Simulation summary

Crystal & Space group & System & Functional & Remark & Result & observed \\
\hline
Co$_{2}$PBr & #187 & (11$\bar{2}$0) surface, 6.4 Å slab & DFT (PBEsol) & - & DOS within ~0.2 eV of E$_{F}$ 0.930 states/eV per atom & - \\
alpha-Si$_{3}$N$_{4}$ & - & O substitutional on N (site 1 of 4), 1/16 substitution & DFT (PBE) & - & energy of substitution 0.93 eV & - \\
zinc-blende SnC & - & (110) surface, 7.2 Å slab, dangling bonds saturated with H & DFT (PBE) & - & electron affinity χ 2.58 eV & - \\
ordered Cd$_{0.5}$Hg$_{0.5}$S & #160 & (11$\bar{2}$0) surface, 8.4 Å slab & DFT (PBEsol) & doubtful: it includes the strain energy of another functional's geometry & surface energy 0.31 J/m^2 & - \\
C11b CuZr$_{2}$ & - & (001) surface, 11.0 Å slab & DFT (PBEsol) & - & DOS within ~0.2 eV of E$_{F}$ 1.599 states/eV per atom & - \\
MoAs & - & slab model of the (001) surface, thickness ≈ 10 Å, Fe substituted for the outermost Mo & DFT (PBE) & - & vacuum work function 3.98 eV & - \\
ordered BiSbSe$_{1.5}$Te$_{1.5}$ & - & free-standing 2D crystal & DFT (PBEsol) & doubtful & ionization potential (IP) 5.63 eV & - \\
HfSiO$_{4}$ & #47 & - & LAK & - & CBM effective mass 0.55 m_e & - \\
TaSeTe & #160 & - & rev-vdW-DF2 & doubtful & DOS within ~0.4 eV of E$_{F}$ 0.684 states/eV per atom & - \\
cubic perovskite KZnF3 & Pm-3m & - & DFT (PBE) & - & average volume per atom 14.1 Å3/atom & volume = 13.29 Å³/atom (diffraction) \\
3C-SiC & - & neutral He in an interstitial position, supercell of 54 atoms & HSE06@PBE & - & computed largest eigenvalue gap in the neighborhood of the Fermi level 2.427 eV; computed energy gap between occupied and unoccupied states 2.427 eV & undoped SiC (β (cubic, diamond-type), F-43m): band gap = 2.2 eV \\
PbSiGe2 & R3m & (11-20) surface, 4.2 Å film & PET-MAD-S 1.6 (machine-learned potential) & - & surface energy 0.69 J/m^2 & - \\